hafnium titanium bismuth antimonide (Hf4Ti8Bi3Sb) (Cm, no. 8) by r2SCAN meta-GGA => heat of formation -0.25 eV per atom
2H-NbS2, magnesium at the niobium position, 1 in every 8 substituted by HSE06 hybrid DFT (remark: doubtful: a missing or small moment may come from starting with too little spin, or none) => density of electronic states g(E) within roughly 0.4 eV on either side of the Fermi level 0.445 states/eV per atom
LaLuO3 (P3m1) by r2SCAN meta-GGA => average volume per atom 14.6 Å3/atom
Ca-Cu-Al compound CaCuAl (Pnma, no. 62), (100) surface plane, t_film = 7.0 Å by GAM (remark: doubtful) => density of electronic states g(E) within roughly 0.2 eV on either side of the Fermi level 0.430 states/eV per atom
zirconium nickel germanide (ZrNi2Ge3) (I4/mmm, no. 139), (001) surface plane, t_film = 11.9 Å by DFT-LDA => E_vac − EF 5.14 eV
Fe-Ga-Al compound Fe5GaAl4 (P4/mmm, no. 123) by DFT (PBEsol) => calculated E_gap 0.00 eV
TaNbSi2P2 (P4mm, no. 99) by r2SCAN meta-GGA => density of electronic states g(E) within roughly 0.4 eV on either side of the Fermi level 0.214 states/eV per atom
Pd4In3Al (R3), neutral N interstitial, 32-atom cell by HSE06 hybrid DFT (remark: doubtful) => density of electronic states g(E) within roughly 0.4 eV on either side of the Fermi level 0.207 states/eV per atom
Sr2CoB2O6 (C2/m, no. 12) by r²SCAN+rVV10 (remark: not the ground state) => calculated widest gap in the density of states around EF 1.425 eV, calculated energy of the lowest unoccupied state relative to the highest occupied state 1.425 eV; vs expt.: band gap = 3.5 eV (powder, UV-vis diffuse reflectance)
magnesium zinc sulfide (MgZn2S3) (I-4m2, no. 119) by HSE06 hybrid DFT => calculated widest gap in the density of states around EF 3.668 eV, calculated energy of the lowest unoccupied state relative to the highest occupied state 3.668 eV
Ni-Ag-Cu-Sn compound Ni3AgCu2Sn2 (P-4m2, no. 115), neutral copper antisite on the tin site, 32-atom simulation cell, with respect to the elemental phases by r2SCAN meta-GGA => E_f 0.51 eV
titanium vanadium tin sulfide (TiVSnS6) (R3, no. 146), ultrathin sheet, 1 layer thick by vdW-DF3-opt1 (remark: doubtful) => E_vac − EF 5.99 eV
C54 TiSi2, rhodium at the titanium position, 1 in every 12 substituted by HSE06 hybrid DFT => density of electronic states g(E) within roughly 0.4 eV on either side of the Fermi level 0.243 states/eV per atom
niobium platinum germanide (NbPtGe) (Pnma, no. 62), (010) surface plane, t_film = 5.9 Å by r2SCAN meta-GGA => avg. NN distance rNN 2.509 Å, separation of the film's two opposite outermost atomic planes 4.530 Å, closest atom–atom distance 2.450 Å
scandium nickel carbide (ScNiC2), slab model of the (100) surface, about 8 Å thick, with copper in place of the outermost nickel by DFT-LDA (remark: doubtful) => E_vac − EF 4.04 eV
calcium tungsten nitride (Ca3WN3) (P63/m, no. 176), (0001) surface plane, t_film = 10.0 Å by DFT-LDA (remark: doubtful: it includes the strain energy of another functional's geometry) => surface energy per unit area 0.90 J/m2
Cd6Se5Te (Pm, no. 6), arsenic at the selenium position (site 3 of 5), 1 in every 10 substituted by HSE06 hybrid DFT => calculated energy of the lowest unoccupied state relative to the highest occupied state 0.000 eV
Fe6SiSnGe (P-6, no. 174) by PET-OMat-S (machine-learned potential) => bulk modulus 125 GPa
rhombohedral LaFeO3 by MACE-MPA-0 (machine-learned potential) => average volume per atom 12.5 Å3/atom; vs expt.: LaFeO3 (Pnma): volume = 12.14 Å³/atom (275 K, diffraction)
TaMo4CN4 (P3m1), P substituting for C, 1 in 4 by HSE06 hybrid DFT => density of electronic states g(E) within roughly 0.4 eV on either side of the Fermi level 0.330 states/eV per atom
indium aluminum arsenide (InAl3As4) (I212121, no. 24), neutral interstitial lithium atom, 32-atom simulation cell, with respect to the elemental phases by r²SCAN+D3(BJ)-ATM => E_f 0.46 eV
Ba-Pb compound Ba2Pb (Pnma, no. 62), (001) surface plane, t_film = 15.9 Å by rev-vdW-DF2 => E_vac − EF 2.84 eV
SrO4Cl2 (Ccce) by HSE06+D3 => average volume per atom 16.5 Å3/atom; vs expt.: volume = 16.28 Å³/atom (293 K, diffraction)
6R-TaS2 by r²SCAN+rVV10 => a-axis lattice constant 3.344 Å, length of lattice vector c 35.99 Å; vs expt.: a = 3.335, c = 35.85 Å (6R)